According to GLLB-SC, rhombohedral Bi2STe2 [No. 160] has a direction-averaged hole mass m_h (harmonic mean) of 0.174 m_e.
At the PBEsol level, a nanosheet of GeSnS2Se2 (remark: without LO-TO splitting) shows a maximum zone-center phonon frequency (no LO-TO splitting) of 347 1/cm.
At the PBE+D3(BJ) level, HfCl4 [P2/c] (-0.5% uniaxial strain along [001]) shows an average volume per atom of 26.9 Å³ per atom. Experimentally, unstrained HfCl4 (P2/c) has a volume of 27.35 Å³/atom (diffraction).
According to LDA, rhombohedral SnSi4C3Ge2 [No. 160] (external pressure of 2 GPa) has a calculated E_gap of 0.00 eV.
According to PET-MAD-S 1.6 (machine-learned potential), trigonal SrZn2P2 [No. 164] (shear strain of +3% between the [11-20] and [0001] directions) (remark: without LO-TO splitting) has a maximum zone-center phonon frequency (no LO-TO splitting) of 299 1/cm. In experiments on SrZn2P2 (P-3m1), the highest zone-centre phonon is 313 cm⁻¹ (film, Raman).
At the LDA level, trigonal Sn2S2SeTe [No. 156] (shear strain of +3.38% between the [11-20] and [1-100] directions) shows a D(E) averaged from about 0.2 eV below to about 0.2 eV above E_F of 0.248 states/eV per atom.
According to PW91, YLuAl2O6 [P-3m1] (+1.6% biaxial strain in the (0001) plane, other dimensions held) has a calculated direct band gap of 3.700 eV.
At the PBE+U level, orthorhombic Ba2CrSi2O8 [No. 32] shows a largest local magnetic moment (spin contribution) of 2.100 μB.
At the PBEsol level, monoclinic Cu4BiAs3S4 [No. 6] (under biaxial strain of -1.6% in the (001) plane) shows an average volume per atom of 19.7 Å³ per atom.
At the PBE level, M'-type YTaO4 (-0.5% [010] uniaxial strain) shows a lattice parameter along the a axis of 5.153 Å, a unit-cell edge length b of 5.511 Å, a c-axis length of 5.342 Å, a density of 7.356 g cm⁻³, an average nearest-neighbour interatomic distance of 1.991 Å and a shortest bond length from O to its first coordination sphere of 1.885 Å. Experiment gives YTaO4 (M' monoclinic, P2/c) a density of 7.55 g/cm³ (lightly doped phosphor). Experiment gives YTaO4 (P2/c) a = 5.11, c = 5.292 Å (XRD, on the paper's own axes).
According to PBEsol, hexagonal W5Ge3 [No. 193] (under biaxial strain of +1% in the (10-10) plane) has an average volume per atom of 15.3 Å³ per atom.
At the r2SCAN level, a nanosheet of MoTe2 shows a D(E) averaged from about 0.2 eV below to about 0.2 eV above E_F of 0.187 states/eV per atom.
According to PBE, trigonal Pb3Ge2Si [No. 156] has a calculated E_gap of 0.00 eV.
According to PBEsol, monoclinic YSc2Al3N6 [No. 12] (under biaxial strain of -2% in the (001) plane) has a lattice parameter along the a axis of 5.180 Å, a unit-cell edge length b of 9.242 Å, a c-axis length of 5.301 Å, a density of 4.699 g cm⁻³, an average nearest-neighbour interatomic distance of 2.037 Å and a shortest bond length from Y to its first coordination sphere of 2.258 Å.
According to r2SCAN, orthorhombic ordered Sc0.75Al0.25N [No. 65] (under biaxial strain of -1.6% in the (001) plane) has a calculated direct band gap of 0.506 eV.
At the MACE-MPA-0 (machine-learned potential) level, trigonal CsAu3O2 [No. 164] (remark: doubtful: it relaxed to a cell whose proportions differ from the given one's by over 8%) shows a C11 of 24.42 GPa, a C12 of 13.34 GPa, a C13 of 5.51 GPa, a C33 of 14.92 GPa and a C44 of 0.52 GPa.
At the MACE-MPA-0 (machine-learned potential) level, Sn3Zr3N8 [Imm2] (remark: without LO-TO splitting) shows a maximum zone-center phonon frequency (no LO-TO splitting) of 637 1/cm.
According to PET-MAD-S 1.6 (machine-learned potential), trigonal ordered Hg0.5Zn0.5Se [No. 156] (under biaxial strain of +2% in the (0001) plane) has an E_strain of 5.792 meV/atom and a mean in-plane normal stress in the tension-positive convention of 1.747 GPa.
At the SevenNet-l3i5 (machine-learned potential) level, orthorhombic MgLaLuGe2 [No. 65] shows a modulus of rigidity (Hill average) of 31.02 GPa, a modulus of elasticity (Hill average) of 80.82 GPa, a ν (Hill average) of 0.303, a longitudinal sound speed in the polycrystalline material of 4.020 km/s, a polycrystalline transverse sound velocity of 2.139 km/s and a θ_D from the mean sound velocity of 247.8 K.
According to PBEsol, CdMnSeTe [P3m1] (remark: doubtful: the average over energy may be far from the value at the Fermi level itself, and can even change the other way) has a D(E) averaged from about 0.2 eV below to about 0.2 eV above E_F of 0.063 states/eV per atom and an electron spin polarization in an energy window around E_F of -22.84 %.
At the PBE level, LaNi2Sn2 [P4/nmm] shows a ΔE_f of -0.57 eV atom⁻¹.
At the PBE level, monoclinic NbWS4 [No. 14] (external pressure of 5 GPa) shows an average volume per atom of 17.4 Å³ per atom.
According to LDA, pyrophanite (MnTiO3) (shear strain of +3.38% between the [1-100] and [11-20] directions) has a total magnetic moment per atom of 0.00 μB per atom.
At the HSE06 level, triclinic ordered Hf0.25Zr0.75Se2 [No. 1] shows a calculated E_gap of 0.92 eV.
At the PBE+D3(BJ) level, trigonal ordered TiS1.25Se0.75 [No. 156] (P3m1 atomic arrangement with 30% mixed pairs) shows a D(E) averaged from about 0.4 eV below to about 0.4 eV above E_F of 0.399 states/eV per atom and a ΔE relative to the P3m1 ordered structure (25% unlike pairs) of -8.864 meV/atom.
According to PBE0@PBE, alpha-PbO [No. 129] (under biaxial strain of +1.5% in the (001) plane) has a calculated E_gap of 2.83 eV. Experimentally, unstrained PbO (litharge (α, tetragonal), P4/nmm) has a band gap of 1.9 eV.
According to GLLB-SC, rhombohedral Li2NbTaO6 [No. 148] has a calculated direct band gap of 5.323 eV.
According to HSE06@PBE, cubic ZnAg6Cl8 [No. 225] has a calculated direct band gap of 2.620 eV.
According to LDA, monoclinic La2Sc2InN5 [No. 12] has a ⟨d_NN⟩ (La site, 6-fold coordination) of 2.504 Å.
According to PBE0@PBE, a nanosheet of AlCl3 (isotropic in-plane strain of +2%) has an EA of 1.62 eV.
According to MACE-MPA-0 (machine-learned potential), In6PAs2Sb3 [Cm] (remark: without LO-TO splitting) has a maximum zone-center phonon frequency (no LO-TO splitting) of 249 1/cm.
At the PBE level, Lu12Ni2Sn3 [I4/mmm] shows a ΔE_f of -0.41 eV atom⁻¹.